First-principles data

At the r²SCAN level, AgPt5 (No. 123) (on the lattice of AgAl5) shows a bulk resistivity × MFP, c direction of 17.19 10⁻¹⁶ Ω m².
According to GGA-PBEsol, HfSn2GeO8 (Cmm2) has a polycrystalline shear wave velocity of 3.687 km s⁻¹ and a θD from elastic constants of 541.7 K.
According to PBEsol+SOC, TiCo3 (No. 166) has an average DOS within approximately ±0.4 eV of the Fermi level of 1.240 states/eV per atom, a highest spin moment of any atom of 1.038 μB and a magnitude of the largest atomic orbital magnetic moment of 0.056 μB.
According to HSE, Fe3PtB2 (No. 42) (on the lattice of Fe3NiB2) has a calculated E_gap of 0.00 eV.
According to r²SCAN, ordered In0.25Ga0.75P (No. 6) (at 1.5 GPa) has a calculated E_gap of 1.47 eV.
According to PET-OMAD-S (machine-learned potential), Cs2PdH4 (No. 136) has a V/N of 23.3 Å^3/atom.
According to mBEEF, RbCa3ZnPAs2 (No. 25) has a ΔEf of -0.84 eV/atom.
At the HSE12s level, ordered Nb2Te0.75S0.25 (No. 107) shows an average DOS within approximately ±0.4 eV of the Fermi level of 0.525 states/eV per atom.
According to RS-DDH, CdGa4P4S (No. 160) has a calculated minimum direct band gap of 2.249 eV.
At the r²SCAN level, ordered Hf0.5Zr0.5H2 (No. 123) shows a density ρ of 8.559 g/cc, an average distance from each atom to its closest neighbor of 2.049 Å, an average nearest-neighbor distance around Zr (CN = 8) of 2.070 Å and an average nearest-neighbor distance around Hf (CN = 8) of 2.044 Å.
At the HISS level, CuIn2SnBi (No. 156) (on the lattice of AuIn2SnBi) shows an average DOS within approximately ±0.2 eV of the Fermi level of 0.415 states/eV per atom.
At the SOGGA level, Na2ScO6I (No. 148) shows a hole effective mass (harmonic mean over directions) of 3.228 m_e, a polycrystalline shear modulus in the Voigt-Reuss-Hill approximation of 65.66 GPa, a Hill Young's modulus EH of 168.0 GPa, a c11 of 237.4 GPa and a c12 of 79.38 GPa.
According to r²SCAN+D3(BJ), CdHg4Zn3Te8 (No. 160) (remark: doubtful: the gap is so narrow that the bands may be inverted) has a hole effective mass (harmonic mean over directions) of 0.068 m_e.
According to PET-OMat-S (machine-learned potential), ordered AlP0.5Sb0.5 (No. 160) (+2.4% biaxial strain in the (0001) plane) has a total energy per atom referenced to zero strain of 11.37 meV per atom and an average in-plane stress (tensile positive) of 2.927 GPa.
According to PET-OMat-S (machine-learned potential), Co3PtSi4 (No. 146) has a lowest optical phonon frequency at Γ (imaginary shown as negative) of 99.38 cm⁻¹.
At the PET-MAD-S 1.6 (machine-learned potential) level, V3AlC2 (No. 194) shows a lowest optical phonon frequency at Γ (imaginary shown as negative) of 84.42 cm⁻¹.
At the GGA-PBEsol level, RhCu7 (No. 123) shows an average DOS within approximately ±0.2 eV of the Fermi level of 0.453 states/eV per atom, a polycrystalline shear modulus in the Voigt-Reuss-Hill approximation of 56.55 GPa, a Hill Young's modulus EH of 153.7 GPa, a c11 of 218.2 GPa, a c12 of 163.3 GPa and a c13 of 162.8 GPa.
According to r²SCAN, YAP (YAlO3) (-1.2% uniaxial strain along [100]) has a V/N of 10.1 Å^3/atom. When unstrained YAlO3 (P63/mmc) is measured, the volume is 12.34 Å³/atom (diffraction).
According to GGA-PBEsol, Au5Cd (No. 189) has an ab-plane ρ × λ of 9.493 10⁻¹⁶ Ω m², a bulk resistivity × MFP, c direction of 8.826 10⁻¹⁶ Ω m², a ν (Hill average) of 0.408, a polycrystalline longitudinal elastic wave velocity vl of 3.352 km s⁻¹, a polycrystalline shear wave velocity of 1.319 km s⁻¹ and a θD from elastic constants of 172.0 K.
According to mBJ, ordered Sc0.5Ga0.5N (No. 166) has a calculated E_gap of 2.46 eV.
According to GGA-PBEsol, YSbO3 (No. 160) has a lowest optical phonon frequency at Γ (imaginary shown as negative) of 131.2 cm⁻¹, a mean electronic dielectric constant ε∞ of 4.055, an isotropically averaged refractive index n(λ → ∞) of 2.014 and a double refraction (ne − no) of -0.080.
According to HSE, K4Cu4SeS3 (No. 44) (+2.4% biaxial strain in the (010) plane) has a V/N of 23.5 Å^3/atom.
According to HSE, ordered LaAs0.5Sb0.5 (No. 123) has an average DOS within approximately ±0.2 eV of the Fermi level of 0.053 states/eV per atom, a polycrystalline shear modulus in the Voigt-Reuss-Hill approximation of 38.55 GPa, a Hill Young's modulus EH of 95.70 GPa, a c11 of 109.8 GPa, a c12 of 55.28 GPa and a c13 of 19.44 GPa.
According to PBEsol+SOC, MgTiRu2 (P4/mmm) (remark: doubtful: it includes the strain energy of another functional's geometry) has a ΔEf of -0.29 eV/atom.